Calculated properties

Compound  Space group  System  Theory  Result  experimental value
Al₄C₂Sn  R3m  -  PBE+D3(BJ)  lattice constant a 3.234 Å; lattice constant c 35.13 Å; density 3.924 g/cm³; mean distance to the nearest neighbour 2.142 Å; shortest distance from C to its first shell of neighbours 1.887 Å; longest distance from C to its first shell of neighbours 2.148 Å  -
La₂Co₉Al₁₆  Immm  -  PBE  lattice constant a 4.015 Å; lattice constant b 10.99 Å; lattice constant c 18.19 Å  -
3R-silver aluminate  -  -  PBEsol  lattice constant a 2.882 Å; lattice constant c 18.27 Å; density 6.324 g/cm³; mean distance to the nearest neighbour 1.962 Å; shortest distance from Al to its first shell of neighbours 1.920 Å; longest distance from Al to its first shell of neighbours 1.920 Å  a = 2.89, c = 18.27 Å (3-layer polytype, powder)
inverse spinel FeGa₂O₄  Imma  -  PBE+U  lattice constant a 5.878 Å; lattice constant b 6.078 Å; lattice constant c 8.521 Å  -
WMoP₂Cl₂  P6̄m2  under an applied pressure of 1.5 GPa  PBE+D3(BJ)  lattice constant a 2.996 Å; lattice constant c 12.67 Å; density 6.961 g/cm³; mean distance to the nearest neighbour 2.489 Å; shortest distance from P to its first shell of neighbours 2.460 Å; longest distance from P to its first shell of neighbours 2.460 Å  -
Ag3Al3N2F6  P-4m2  at 8 GPa  PBE  lattice constant a 3.854 Å; lattice constant c 10.65 Å; density 5.739 g/cm³; mean distance to the nearest neighbour 2.001 Å; mean distance from the Ag site to its 4 nearest neighbours 2.412 Å  -
LaScO3  P3m1  at 2 GPa  r2SCAN  lattice constant a 3.685 Å; lattice constant c 5.809 Å; density 5.635 g/cm³; mean distance to the nearest neighbour 2.191 Å; shortest distance from La to its first shell of neighbours 2.338 Å; longest distance from La to its first shell of neighbours 2.479 Å  LaScO3 (perovskite, Pnma) at ambient pressure: density 5.786 g/cm³ (from unit-cell volume)
VAl₅  R3̄c  -1% (0001) biaxial strain  PBE  lattice constant a 4.895 Å; lattice constant c 26.21 Å; density 3.404 g/cm³; mean distance to the nearest neighbour 2.707 Å; shortest distance from Al to its first shell of neighbours 2.707 Å; longest distance from Al to its first shell of neighbours 2.943 Å  -
SbNbC₂  P6₃mc  under an applied pressure of 1 GPa  PBE+D3(BJ)  lattice constant a 3.379 Å; lattice constant c 14.19 Å; density 5.649 g/cm³; mean distance to the nearest neighbour 2.089 Å; mean distance from the Sb site to its 3 nearest neighbours 2.211 Å  -
TiFeIr2B2  Amm2  -  PBE  lattice constant a 2.930 Å; lattice constant b 15.32 Å; lattice constant c 8.840 Å  -
rhombohedral lanthanum ferrite  -  -3% (0001) biaxial strain  PBE  lattice constant a 5.454 Å; lattice constant c 13.82 Å; density 6.795 g/cm³; mean distance to the nearest neighbour 2.060 Å; shortest distance from La to its first shell of neighbours 2.363 Å; longest distance from La to its first shell of neighbours 2.363 Å  unstrained LaFeO3 (orthorhombic, Pnma): density 6.63 g/cm³
In₄PAs₂Sb  P3m1  P3m1 configuration, 40% heteroatomic pairs  r2SCAN  lattice constant a 4.352 Å; lattice constant c 14.35 Å; density 5.377 g/cm³; mean distance to the nearest neighbour 2.641 Å  -
lead  Fm3̄m  -  PBE  lattice constant a 5.028 Å; density 10.83 g/cm³; mean distance to the nearest neighbour 3.555 Å  a = 4.95 Å (fcc (A1), 293 K, 99.99% purity, X-ray diffraction), density 11350 kg/m³ (293 K)
Mg3CdZn2O6  Cm  +2.4% biaxial strain in the (001) plane  PBEsol  lattice constant a 17.69 Å; lattice constant b 3.387 Å; lattice constant c 5.081 Å; density 4.495 g/cm³; mean distance to the nearest neighbour 1.998 Å; shortest distance from Mg to its first shell of neighbours 1.950 Å  -
Ga₃PAs₂  Cm  Imm2 atomic arrangement  PBEsol  lattice constant a 6.839 Å; lattice constant b 11.84 Å; lattice constant c 3.947 Å; density 4.960 g/cm³; mean distance to the nearest neighbour 2.388 Å  -
TiFeO₄  C222  uniaxial strain ε = +0.75% along [110]  PBEsol  lattice constant a 5.204 Å; lattice constant b 9.464 Å; lattice constant c 5.256 Å; density 4.303 g/cm³; mean distance to the nearest neighbour 1.885 Å; shortest distance from Ti to its first shell of neighbours 1.912 Å  -
InGaAs2  Cm  -0.8% uniaxial strain along [010]  PBEsol  lattice constant a 13.77 Å; lattice constant b 4.115 Å; lattice constant c 7.233 Å; density 5.498 g/cm³; mean distance to the nearest neighbour 2.496 Å; shortest distance from As to its first shell of neighbours 2.448 Å  -
Ga₂Al₄As₃Sb₃  Cm  -1.5% (100) biaxial strain  PBEsol  lattice constant a 18.37 Å; lattice constant b 4.124 Å; lattice constant c 8.260 Å; density 4.560 g/cm³; mean distance to the nearest neighbour 2.495 Å; shortest distance from Sb to its first shell of neighbours 2.593 Å  -
Na₂NiTiO₄  P2/m  -  PBE  lattice constant a 5.233 Å; lattice constant b 3.041 Å; lattice constant c 5.677 Å; density 4.191 g/cm³; mean distance to the nearest neighbour 2.096 Å; β of the conventional cell 108.3 °  Na2NiTiO4 (NaFeO2 type, R-3m): density 4.29 g/cm³ (X-ray density)
Zn₂AsBr  P3m1  +3% (112̄0) biaxial strain  LDA  lattice constant a 4.125 Å; lattice constant c 6.864 Å; density 4.813 g/cm³; mean distance to the nearest neighbour 2.408 Å; shortest distance from Br to its first shell of neighbours 2.602 Å; longest distance from Br to its first shell of neighbours 3.122 Å  -
InAlSb₂  Cm  -  PBEsol  lattice constant a 22.14 Å; lattice constant b 4.089 Å; lattice constant c 7.075 Å; density 6.321 g/cm³; mean distance to the nearest neighbour 2.880 Å; β of the conventional cell 108.4 °  -
HfZr₂CN₂  P3m1  under an applied pressure of 2 GPa  PBE  lattice constant a 3.258 Å; lattice constant c 7.962 Å; density 9.094 g/cm³; mean distance to the nearest neighbour 2.287 Å; shortest distance from N to its first shell of neighbours 2.277 Å; longest distance from N to its first shell of neighbours 2.332 Å  -
LuAuGe  P6₃mc  uniaxial strain ε = +1.5% along [112̄0]  PBE  lattice constant a 4.437 Å; lattice constant c 7.153 Å; density 11.97 g/cm³; mean distance to the nearest neighbour 2.749 Å; shortest distance from Au to its first shell of neighbours 2.653 Å; longest distance from Au to its first shell of neighbours 2.953 Å  unstrained LuAuGe (P63mc): a = 4.378, c = 7.114 Å (diffraction)
NdFeNi₄  P6̄m2  uniaxial strain ε = -2.4% along [0001]  PBEsol  lattice constant a 4.937 Å; lattice constant c 3.802 Å; density 8.997 g/cm³; mean distance to the nearest neighbour 2.455 Å; shortest distance from Fe to its first shell of neighbours 2.377 Å; longest distance from Fe to its first shell of neighbours 2.377 Å  -
PdRuFe4  Cmme  +1.2% biaxial strain in the (001) plane  PBE  lattice constant a 2.946 Å; lattice constant b 4.345 Å; lattice constant c 24.70 Å; density 9.050 g/cm³; mean distance to the nearest neighbour 2.476 Å; shortest distance from Pd to its first shell of neighbours 2.619 Å  -
SbScSe₂Te  R3m  -  PBE+D3(BJ)  lattice constant a 3.983 Å; lattice constant c 28.62 Å; density 5.728 g/cm³; mean distance to the nearest neighbour 2.790 Å  -
NbW2MoSi8  Cmmm  -  PBEsol  lattice constant a 4.545 Å; lattice constant b 7.904 Å; lattice constant c 9.088 Å; density 7.947 g/cm³; mean distance to the nearest neighbour 2.612 Å  -
Fe₂GaAs  P2₁  +1% (001) biaxial strain  LDA  lattice constant a 4.587 Å; lattice constant b 4.585 Å; lattice constant c 4.543 Å; density 8.917 g/cm³; mean distance to the nearest neighbour 2.311 Å; shortest distance from Ga to its first shell of neighbours 2.377 Å  -
MoAg  Pm3̄m  -  r2SCAN  lattice constant a 3.200 Å; density 10.33 g/cm³; mean distance to the nearest neighbour 2.771 Å  -
Nb₅C₂N₃  R3̄m  under an applied pressure of 8 GPa  PBEsol  lattice constant a 3.089 Å; lattice constant c 38.03 Å; density 8.411 g/cm³; mean distance to the nearest neighbour 2.172 Å  -
ZrTi₃Si₄  Pm  +0.5% (001) biaxial strain  r2SCAN  lattice constant a 5.110 Å; lattice constant b 3.693 Å; lattice constant c 6.626 Å; density 4.611 g/cm³; mean distance to the nearest neighbour 2.513 Å; shortest distance from Ti to its first shell of neighbours 2.571 Å  -
SnSTe  P2₁/m  +2% (010) biaxial strain  PBE+D3(BJ)  lattice constant a 6.220 Å; lattice constant b 3.817 Å; lattice constant c 6.876 Å; density 5.668 g/cm³; mean distance to the nearest neighbour 2.726 Å; shortest distance from Sn to its first shell of neighbours 2.614 Å  -